{"formula": "RbMn2AlO6", "sg": "R-3, no. 148", "xc": "r2SCAN+rVV10", "remark": "the magnetic order is undecided", "max. atomic moment [μB]": 2.54, "magnetic polarization J [T]": 0.50, "energetic preference for ferromagnetism over the lowest-lying alternative ordering [meV per magnetic atom]": 0.0}
{"formula": "CaFeO3", "sg": "Pnma", "xc": "r2SCAN+U", "max. atomic moment [μB]": 3.65, "magnetic polarization J [T]": 0.87, "absolute spin polarisation at the Fermi level [%]": 100, "energetic preference for ferromagnetism over the lowest-lying alternative ordering [meV per magnetic atom]": 15, "experiment": "ordered moment = 3.5 μB (for Fe, the larger of two Fe moments, in a spiral model, at 15 K, by neutron diffraction, on a powder)"}
{"formula": "Mn3SbTe2", "sg": "P63/mmc", "xc": "r2SCAN", "max. atomic moment [μB]": 4.31, "magnetic polarization J [T]": 0.33, "absolute spin polarisation at the Fermi level [%]": 83, "energetic preference for ferromagnetism over the lowest-lying alternative ordering [meV per magnetic atom]": -72.6}
{"formula": "cubic Sr2CrOsO6", "xc": "r2SCAN+rVV10", "max. atomic moment [μB]": 2.18, "magnetic polarization J [T]": 0.00, "energetic preference for ferromagnetism over the lowest-lying alternative ordering [meV per magnetic atom]": -340, "experiment": "Sr2CrOsO6 (R-3): ordered moment = 2.03 μB (for Cr, 2 K, neutron powder diffraction), saturation moment per atom = 0.022 μB (polycrystal, 4.5 K, vibrating-sample magnetometry up to 35 T)"}
{"formula": "Zr2Co17", "sg": "R-3m", "xc": "r2SCAN", "max. atomic moment [μB]": 1.92, "magnetic polarization J [T]": 1.40, "absolute spin polarisation at the Fermi level [%]": 52, "energetic preference for ferromagnetism over the lowest-lying alternative ordering [meV per magnetic atom]": 182}
{"formula": "Ba2CoWO6", "sg": "Fm-3m", "xc": "PBE", "max. atomic moment [μB]": 2.51, "magnetic polarization J [T]": 0.00, "energetic preference for ferromagnetism over the lowest-lying alternative ordering [meV per magnetic atom]": -13, "experiment": "ordered moment = 2 μB (cubic double perovskite, rock-salt ordered, powder, for Co, 2 K, neutron diffraction), saturation moment per atom = 0.21 μB (in a saturating field, 1.6 K, pulsed-field magnetization)"}
{"formula": "Pb2MgReO6", "sg": "Fm-3m, no. 225", "xc": "r2SCAN", "max. atomic moment [μB]": 0.48, "magnetic polarization J [T]": 0.09, "absolute spin polarisation at the Fermi level [%]": 96, "energetic preference for ferromagnetism over the lowest-lying alternative ordering [meV per magnetic atom]": 9}
{"formula": "NeWI3", "sg": "P-6, no. 174", "xc": "r2SCAN+rVV10", "max. atomic moment [μB]": 1.48, "magnetic polarization J [T]": 0.00, "energetic preference for ferromagnetism over the lowest-lying alternative ordering [meV per magnetic atom]": -83}
{"formula": "RbHgNiF6", "sg": "F-43m, no. 216", "xc": "r2SCAN+U", "max. atomic moment [μB]": 1.32, "magnetic polarization J [T]": 0.08, "absolute spin polarisation at the Fermi level [%]": 100, "energetic preference for ferromagnetism over the lowest-lying alternative ordering [meV per magnetic atom]": 62}
{"formula": "PbGd2O2", "sg": "I4/mmm, no. 139", "xc": "r2SCAN", "max. atomic moment [μB]": 6.85, "magnetic polarization J [T]": 0.00, "absolute spin polarisation at the Fermi level [%]": 0.0, "energetic preference for ferromagnetism over the lowest-lying alternative ordering [meV per magnetic atom]": -9}
{"formula": "MnIrP", "sg": "P4/nmm, no. 129", "xc": "r2SCAN+rVV10", "max. atomic moment [μB]": 3.56, "magnetic polarization J [T]": 0.00, "absolute spin polarisation at the Fermi level [%]": 0.0, "energetic preference for ferromagnetism over the lowest-lying alternative ordering [meV per magnetic atom]": -8}
{"formula": "Ti2FeRh5B2", "sg": "P4/mbm, no. 127", "xc": "r2SCAN", "max. atomic moment [μB]": 3.35, "magnetic polarization J [T]": 0.35, "absolute spin polarisation at the Fermi level [%]": 50, "energetic preference for ferromagnetism over the lowest-lying alternative ordering [meV per magnetic atom]": 13, "experiment": "saturation moment per atom = 0.23 μB (5 K, at 7 T)"}
{"formula": "SrNi3O6", "sg": "Cmcm, no. 63", "xc": "r2SCAN+rVV10", "max. atomic moment [μB]": 1.59, "magnetic polarization J [T]": 0.00, "energetic preference for ferromagnetism over the lowest-lying alternative ordering [meV per magnetic atom]": -7}
{"formula": "Rb2Np3O10", "sg": "I4/mmm, no. 139", "xc": "r2SCAN", "max. atomic moment [μB]": 1.01, "magnetic polarization J [T]": 0.00, "energetic preference for ferromagnetism over the lowest-lying alternative ordering [meV per magnetic atom]": -17}
{"formula": "TiMn2Ni3Sb3", "sg": "Imm2, no. 44", "xc": "r2SCAN", "max. atomic moment [μB]": 4.02, "magnetic polarization J [T]": 0.68, "absolute spin polarisation at the Fermi level [%]": 100, "energetic preference for ferromagnetism over the lowest-lying alternative ordering [meV per magnetic atom]": 50}
{"formula": "CuGaF6", "sg": "R-3, no. 148", "xc": "PBE", "max. atomic moment [μB]": 1.11, "magnetic polarization J [T]": 0.00, "energetic preference for ferromagnetism over the lowest-lying alternative ordering [meV per magnetic atom]": -4}
{"formula": "BeFe(BF4)F3", "sg": "P1, no. 1", "xc": "r2SCAN+U", "remark": "the magnetic order is undecided", "max. atomic moment [μB]": 3.43, "magnetic polarization J [T]": 0.34, "energetic preference for ferromagnetism over the lowest-lying alternative ordering [meV per magnetic atom]": 0.0}
{"formula": "MnNb2O6", "sg": "R3", "xc": "PBE", "max. atomic moment [μB]": 3.96, "magnetic polarization J [T]": 0.00, "energetic preference for ferromagnetism over the lowest-lying alternative ordering [meV per magnetic atom]": -20}
{"formula": "KLiMn2O5", "sg": "P1, no. 1", "xc": "r2SCAN+U", "remark": "the magnetic order is undecided", "max. atomic moment [μB]": 2.61, "magnetic polarization J [T]": 0.63, "energetic preference for ferromagnetism over the lowest-lying alternative ordering [meV per magnetic atom]": 0.0}
{"formula": "TlMnO3", "sg": "Pnma", "xc": "r2SCAN+U", "max. atomic moment [μB]": 3.51, "magnetic polarization J [T]": 0.81, "absolute spin polarisation at the Fermi level [%]": 83, "energetic preference for ferromagnetism over the lowest-lying alternative ordering [meV per magnetic atom]": 25}
{"formula": "Eu2BeSi3", "sg": "Fmmm, no. 69", "xc": "r2SCAN", "max. atomic moment [μB]": 6.78, "magnetic polarization J [T]": 1.37, "absolute spin polarisation at the Fermi level [%]": 41, "energetic preference for ferromagnetism over the lowest-lying alternative ordering [meV per magnetic atom]": 6}
{"formula": "RbCrS", "sg": "P4/nmm", "xc": "r2SCAN", "max. atomic moment [μB]": 3.36, "magnetic polarization J [T]": 0.00, "absolute spin polarisation at the Fermi level [%]": 0.0, "energetic preference for ferromagnetism over the lowest-lying alternative ordering [meV per magnetic atom]": -515}
{"formula": "MgMnRh2", "sg": "P4/mmm, no. 123", "xc": "r2SCAN", "max. atomic moment [μB]": 3.84, "magnetic polarization J [T]": 0.00, "absolute spin polarisation at the Fermi level [%]": 0.0, "energetic preference for ferromagnetism over the lowest-lying alternative ordering [meV per magnetic atom]": -57}
{"formula": "CuMnTeI", "sg": "I2_12_12_1, no. 24", "xc": "r2SCAN", "max. atomic moment [μB]": 4.33, "magnetic polarization J [T]": 0.00, "energetic preference for ferromagnetism over the lowest-lying alternative ordering [meV per magnetic atom]": -57}
{"formula": "Sr2NiPtO6", "sg": "C2/m, no. 12", "xc": "r2SCAN+U", "remark": "the magnetic order is undecided", "max. atomic moment [μB]": 1.65, "magnetic polarization J [T]": 0.00, "absolute spin polarisation at the Fermi level [%]": 0.0, "energetic preference for ferromagnetism over the lowest-lying alternative ordering [meV per magnetic atom]": -4}
{"formula": "ScMoI2Br4", "sg": "Pmma", "xc": "r2SCAN+U+rVV10", "max. atomic moment [μB]": 2.28, "magnetic polarization J [T]": 0.00, "energetic preference for ferromagnetism over the lowest-lying alternative ordering [meV per magnetic atom]": -123}
{"formula": "V2Rh3PtGe2", "sg": "P-4m2", "xc": "PBE", "max. atomic moment [μB]": 1.32, "magnetic polarization J [T]": 0.00, "absolute spin polarisation at the Fermi level [%]": 0.0, "energetic preference for ferromagnetism over the lowest-lying alternative ordering [meV per magnetic atom]": -2.2}
{"formula": "Ni8MnS8", "sg": "Fm-3m, no. 225", "xc": "r2SCAN", "max. atomic moment [μB]": 3.83, "magnetic polarization J [T]": 0.03, "absolute spin polarisation at the Fermi level [%]": 25, "energetic preference for ferromagnetism over the lowest-lying alternative ordering [meV per magnetic atom]": 35.6}
{"formula": "MnGa2N3", "sg": "Cmc2_1, no. 36", "xc": "r2SCAN", "max. atomic moment [μB]": 3.26, "magnetic polarization J [T]": 0.67, "absolute spin polarisation at the Fermi level [%]": 100, "energetic preference for ferromagnetism over the lowest-lying alternative ordering [meV per magnetic atom]": 9}
{"formula": "CrN", "sg": "I4/mmm, no. 139", "xc": "r2SCAN", "max. atomic moment [μB]": 2.53, "magnetic polarization J [T]": 0.35, "absolute spin polarisation at the Fermi level [%]": 100, "energetic preference for ferromagnetism over the lowest-lying alternative ordering [meV per magnetic atom]": -128, "experiment": "CrN (phase not stated): ordered moment = 2.36 μB (for Cr, 4.2 K, low-temperature distorted phase, neutron diffraction)"}
{"formula": "CaEu4Br4F6", "sg": "P-3m1, no. 164", "xc": "r2SCAN", "remark": "the magnetic order is undecided", "max. atomic moment [μB]": 6.74, "magnetic polarization J [T]": 0.93, "energetic preference for ferromagnetism over the lowest-lying alternative ordering [meV per magnetic atom]": 0.0}
{"formula": "FeNiSi", "sg": "Pnma, no. 62", "xc": "PBE", "max. atomic moment [μB]": 1.70, "magnetic polarization J [T]": 0.59, "absolute spin polarisation at the Fermi level [%]": 67, "energetic preference for ferromagnetism over the lowest-lying alternative ordering [meV per magnetic atom]": 42.1}